DFT results

PBE gives HfN in P6_3/mmc (+1.2% uniaxial strain along [0001]) an average volume per atom of 11.8 Å³ per atom. Measurements on unstrained HfN (Fm-3m) find a volume of 11.53 Å³/atom (diffraction).
GFN1-xTB (tight binding) gives 2H-SiC in P63mc (+1.6% biaxial strain in the (10-10) plane) an average volume per atom of 11.6 Å³ per atom. Measurements on unstrained SiC (P63mc) find a volume of 10.34 Å³/atom (diffraction).
PBE predicts that Cu2O2Pb in C2/c (-0.75% biaxial strain in the (010) plane) has an average volume per atom of 15.7 Å³ per atom. When unstrained Cu2O2Pb (C2/c) is measured, the volume is 15.08 Å³/atom (diffraction).
LDA predicts that PdRu2Si3 in P4mm has an average volume per atom of 13.1 Å³ per atom.